DFT results

Calculations on In4MnMgSe3S5 (space group Cm) with GGA-PBEsol yield a volume of 23.1 A^3/atom.
Calculations on Cu2Sc3 (space group P4/mmm) with r²SCAN yield a volume of 18.7 A^3/atom.
Calculations on Pd12TeSeS2 (space group Imm2) with HSE yield a volume of 16.4 A^3/atom.
Calculations on Bi2BaO6 (space group P-31m) with r2SCAN+rVV10 yield a volume of 17.2 A^3/atom.
Calculations on BaCaAu2Bi2 (space group C2/m) with GGA-PBEsol yield a volume of 28.4 A^3/atom.
With HSE, we obtain for Hg2CdSeTe2 (space group C2) a volume of 32.7 A^3/atom.
Calculations on Sr6Pt2Pd (space group P-31m) with r²SCAN yield a volume of 37.8 A^3/atom.
Calculations on SnBa4Si3Ge4 (space group P1) with r²SCAN yield a volume of 28.1 A^3/atom.
With GGA-PBEsol, we obtain for PtLu2 (space group Pnma) a volume of 22.5 A^3/atom.
Calculations on Al3Fe (space group P42/mnm) with SevenNet-0 (machine-learned potential) yield a volume of 15.6 A^3/atom.
Calculations on NbCo (space group Pmma) with r2SCAN+rVV10 yield a volume of 13.8 A^3/atom.
With HSE12s+SOC, we obtain for Ir4Zr3HfSb4 (space group P-42m) a volume of 21.2 A^3/atom.
Calculations on Ga3Ag2Y2 (space group C2/m) with r²SCAN yield a volume of 20.1 A^3/atom.
With SG4, we obtain for CdZnCu4Ge2Te8 (space group C2) a volume of 27.2 A^3/atom.
With GGA-PBEsol, we obtain for InGa2Sn (space group P4/nmm) a volume of 22.3 A^3/atom.
Calculations on Cu2Pd6Fe (space group Fmmm) with GGA-PBEsol yield a volume of 13.6 A^3/atom.
Calculations on Ba2Ag3Se2S2 (space group I4/mmm) with r²SCAN yield a volume of 25.2 A^3/atom.
Calculations on HfZr2ZnO (space group Cmc21) with MACE-MPA-0 (machine-learned potential) yield a volume of 16.9 A^3/atom.
With r²SCAN, we obtain for BiSn5In2Ni4 (space group P-42m) a volume of 20.4 A^3/atom.
Calculations on rutile TiO2 (space group P42/mnm) with r²SCAN yield a volume of 10.4 A^3/atom. Measurements on it find a volume of 10.40 Å³/atom (diffraction).
With MACE-MPA-0 (machine-learned potential), we obtain for NiY2Ge3 (space group P6/mmm) a volume of 19.9 A^3/atom.
With EAM (force field), we obtain for Pt5PdCo5Ni (space group Cm) a volume of 12.9 A^3/atom.
With HSE, we obtain for MnGeO3 (space group C2/c) (remark: not the ground state) a volume of 12.0 A^3/atom. Experiment gives MnGeO3 (Pbca) a volume of 12.20 Å³/atom (diffraction).
Calculations on ZnHf2C (space group P63/mmc) with PET-MAD-S 1.6 (machine-learned potential) yield a volume of 16.0 A^3/atom.